DFT results

formula & symmetry & measured & functional & theoretical band gap [eV] \\
\hline
Cu16Zn8RuSi7Te16S16 & P2 & - & r2SCANh & 0.97 \\
orthorhombic Ce7Y2Pt2Pa2O24 & Imm2 & - & r2SCAN meta-GGA & 1.12 \\
SrY9Ga2S8 & P2/m & - & GGA-PBEsol & 0.00 \\
monoclinic Na2Ba3Ca5B6N12 & P2/m & - & r2SCAN meta-GGA & 2.72 \\
monoclinic CuIn31P31At & Cm & - & HSE06 hybrid DFT & 1.14 \\
triclinic HgZnGa3As3Se2 & P1 & - & DD-r2SCANH with spin-orbit coupling & 1.26 \\
rock-salt MgSe & Fm-3m & MgSe (zinc blende, F-43m): band gap 4.05 eV (300 K) & G0W0 with spin-orbit coupling & 3.40 \\
SrO2 & Pa-3 & - & r2SCAN meta-GGA & 3.64 \\
CsB4CN3 & P63/mmc & - & HSE06 hybrid DFT & 2.20 \\
triclinic Cs6InGaNb8W8O48 & P1 & - & r2SCAN+U & 2.52 \\
monoclinic Cd2ZnSe3 & Cc & Cd2ZnSe3 (alloy, P63mc): band gap 1.99 eV (295 K, photoluminescence) & HSE06 hybrid DFT & 1.72 \\
monoclinic Cd2RuCl6 & C2/m & - & r2SCAN+rVV10 & 1.82 \\